Benchmark for CdCrO4 (C2/m)

Volume. Calculations give 14.59 Å³/atom with DFT (r2SCAN). In the lab it is 14.51 Å³/atom (diffraction).